Simulation summary

With r2SCAN+U, we obtain for V$_{2}$Co$_{2}$MgO$_{8}$ in Pm a formation energy from the elements of -2.12 eV/atom.
With r2SCAN+rVV10, we obtain for C$_{34}$H$_{20}$N$_{2}$O$_{8}$ in P$\bar{1}$ a formation energy from the elements of -0.24 eV/atom.
With r2SCAN+rVV10, we obtain for MoOCl$_{4}$ in P$\bar{1}$ a formation energy from the elements of -1.31 eV/atom. Experimentally, MoOCl4 (phase not stated) has a formation enthalpy of -652.16 kJ/mol.
Calculations on Mg$_{4}$La$_{2}$Ca$_{3}$ in P$\bar{3}$m1 with r2SCAN yield a formation energy from the elements of -0.06 eV/atom.
Calculations on ZnCa$_{2}$Sr$_{2}$ in I4/mmm with r2SCAN yield a formation energy from the elements of -0.07 eV/atom.
With r2SCAN, we obtain for Mo$_{5}$V$_{2}$ in C2/m a formation energy from the elements of -0.12 eV/atom.
With r2SCAN+rVV10, we obtain for AuLa$_{4}$Te$_{2}$Se in P2/m a formation energy from the elements of -1.68 eV/atom.
With r2SCAN+rVV10, we obtain for AgRbHCl$_{3}$ in C2/m a formation energy from the elements of -1.14 eV/atom.
Calculations on Pt$_{2}$Mg$_{5}$Sr in Immm with r2SCAN yield a formation energy from the elements of -0.62 eV/atom.
Calculations on ordered SnTe$_{0.75}$Se$_{0.25}$ in P2/c with r2SCAN+rVV10 yield a formation energy from the elements of -0.31 eV/atom.
Calculations on SnAg$_{14}$Mg in P4/mmm with r2SCAN yield a formation energy from the elements of -0.02 eV/atom.
With r2SCAN, we obtain for AlFe$_{2}$ in P$\bar{3}$m1 a formation energy from the elements of -0.23 eV/atom.
With r2SCAN, we obtain for CuTlCsF$_{6}$ in Imma a formation energy from the elements of -2.21 eV/atom.
Calculations on CrPdAs in P-62m with r2SCAN yield a formation energy from the elements of -0.29 eV/atom.
Calculations on SrPd5H8 in P1 with r2SCAN yield a formation energy from the elements of -0.21 eV/atom.
With r2SCAN, we obtain for IrAlSr$_{2}$O$_{6}$ in Fm$\bar{3}$m a formation energy from the elements of -2.47 eV/atom.
Calculations on SrNiP in Cmce with r2SCAN yield a formation energy from the elements of -1.00 eV/atom.
With r2SCAN, we obtain for Mg2VO3(PO4) in Cm a formation energy from the elements of -2.77 eV/atom.
With r2SCAN, we obtain for ZnIr$_{3}$La$_{2}$P$_{4}$ in P$\bar{4}$m2 a formation energy from the elements of -1.05 eV/atom.
Calculations on Y2Sc3Cu2 in C2/m with r2SCAN yield a formation energy from the elements of -0.11 eV/atom.
Calculations on Hg$_{3}$Zr$_{5}$ in P4/mmm with r2SCAN yield a formation energy from the elements of -0.21 eV/atom.
With r2SCAN, we obtain for Sc$_{5}$Ca in Cm a formation energy from the elements of 0.10 eV/atom.
With r2SCAN+rVV10, we obtain for Ra2MgBi2 in Ibam a formation energy from the elements of -0.94 eV/atom.
With r2SCAN+rVV10, we obtain for La$_{2}$H$_{2}$ICl$_{3}$ in P3m1 a formation energy from the elements of -2.00 eV/atom.
Calculations on AlSc$_{2}$Si$_{2}$ in Immm with r2SCAN yield a formation energy from the elements of -0.73 eV/atom.
Calculations on Ga$_{2}$Ag$_{5}$La in Immm with r2SCAN yield a formation energy from the elements of -0.21 eV/atom.
Calculations on TaSr$_{2}$CsO$_{5}$ in Immm with r2SCAN yield a formation energy from the elements of -2.98 eV/atom.
Calculations on alpha-Cs2CdI4 in P21/m with r2SCAN+rVV10 yield a formation energy from the elements of -1.35 eV/atom.
Calculations on Nd2TeO6 in P212121 with r2SCAN yield a formation energy from the elements of -2.70 eV/atom. In experiments on it, the formation enthalpy is -2426 kJ/mol, or -2.794 eV per atom (at 298 K, from vapour pressures and drop calorimetry).
Calculations on CoTiY in P4/nmm with r2SCAN yield a formation energy from the elements of -0.12 eV/atom.
Calculations on Ba$_{6}$AsP$_{2}$S in P2$_{1}$/c with r2SCAN+rVV10 yield a formation energy from the elements of -1.36 eV/atom.
Calculations on ScK$_{2}$Te$_{3}$O$_{12}$ in R$\bar{3}$m with r2SCAN yield a formation energy from the elements of -1.58 eV/atom.